Calculated properties

According to r²SCAN+rVV10, SrBi2Se4 (space group Pnma) has a density of 6.68 g/cm³, an energy above competing phases of 11 meV/atom and a cohesive energy of 3.52 eV/atom.
At the HSE06 level, SnGa16Cd15O16N16 (space group P1) shows a computed band gap with spin-orbit coupling of 1.25 eV, a density of 6.55 g/cm³ and an energy above competing phases of 130 meV/atom.
At the r2SCAN level, PtV2C (space group P63/mmc) (no spin) shows a density of 10.96 g/cm³, a cohesive energy of 6.30 eV/atom and a states at Fermi level of 0.564 per eV per atom.
At the HSE06 level, Mn3(AsO4)2 (space group P21/c) shows a volume of 13 Å³/atom. In the lab, it shows a volume of 13.01 Å³/atom (293 K, diffraction).
At the HSE06 level, SrTh2C2N6 (space group R-3m) shows a computed band gap of 3.0 eV.
According to r²SCAN, against HSE06's band edges, Si on P's site in PON (space group I212121) has a dopant acceptor level above the valence-band top of 1.75 eV and a defect's deepest level, from the nearer band edge of 1.75 eV.
According to r²SCAN+rVV10, TiSeS(10-12) surface (space group P63mc) (remark: may be polar) has a surface energy of 0.7 J/m2.
According to r²SCAN+U+rVV10, CuMg(OH)4 (space group C2/c) has a net magnetic moment of 0.0 μB/atom.
At the r²SCAN+U level, CsCoSiO4 (space group Pna21) shows a volume of 17 Å³/atom.
At the HSEsol level, OsSeS (space group Pca21) shows a net magnetic moment of 0.0 μB/atom.
At the r2SCAN level, Mo2La2O9 (space group P1) shows a net magnetic moment of 0.0 μB/atom.
According to r2SCAN, Fe3Mn2Si3 (space group Cmcm) has a largest atomic moment of 3.28 μB, a magnetisation of 1.44 T, a size of the spin polarisation at Fermi level of 37 % and a lead of parallel spins over the best other order of 30 meV per magnetic atom.